Computed values

Crystal	Symmetry	Case	measured	Functional	Remark	Result
MoTiS₄	#164	under biaxial strain of +1.5% in the (0001) plane	-	PBE+D3(BJ)	doubtful: the average over energy may be far from the value at the Fermi level itself, and can even change the other way	near-Fermi-level density of states (DOS, window half-width ≈ 0.4 eV) 0.220 states/eV per atom
HfTa₂Si₃C₆	#156	-	-	r2SCAN+D3(BJ)+SOC	-	near-Fermi-level density of states (DOS, window half-width ≈ 0.4 eV) 0.167 states/eV per atom
PbSi₄Ge₅	#160	-	-	PET-OMat-S (machine-learned potential)	-	lowest optical phonon frequency at Γ (imaginary shown as negative) 30.48 cm-1
ferroelectric orthorhombic ZrO₂	-	under biaxial strain of +3% in the (100) plane	unstrained ZrO2 (phase not stated): electronic permittivity = 4.8 (refractive index squared), refractive index = 2.19 (average index)	PBE	-	lowest optical phonon frequency at Γ (imaginary shown as negative) 107.8 cm-1; one-third of the trace of the high-frequency dielectric tensor 5.528; directionally averaged long-wavelength refractive index 2.351
TlNaBa₂I₆	#123	at the lattice parameters of TlNaPb₂I₆	-	HSE06@PBE	-	calculated VBM–CBM gap 2.1 eV
rutile HfO₂	-	-	HfO2 (P21/c): volume = 11.53 Å³/atom (diffraction)	PBEsol	-	average volume per atom 12 Å^3/atom
alpha-PtO2	P-3m1	+1.2% biaxial strain in the (0001) plane	PtO2 (P-3m1): band gap = 1.3 eV (film, optical)	PBE0@PBE	-	calculated VBM–CBM gap 3.4 eV
TaIrCo2	P4/mmm	-	-	r2SCAN	without LO-TO splitting	highest-frequency Γ mode without LO–TO splitting 246 cm-1
PbSnSSe	#6	under biaxial strain of -3% in the (001) plane	-	GLLB-SC	-	orientationally averaged effective hole mass (harmonic average) 0.545 mₑ
PbSnO2	-	sheet, +2% uniaxial strain in its plane, at right angles to a shortest lattice vector, other dimensions held	-	PBE	-	calculated direct gap E_g,dir 2.432 eV
Ga₃B₃N₅As	#8	+2.4% [100] uniaxial strain	-	PBEsol	doubtful	orientationally averaged effective hole mass (harmonic average) 0.391 mₑ
TaVCN	#25	-0.75% [100] uniaxial strain	-	rSCAN	-	near-Fermi-level density of states (DOS, window half-width ≈ 0.2 eV) 0.639 states/eV per atom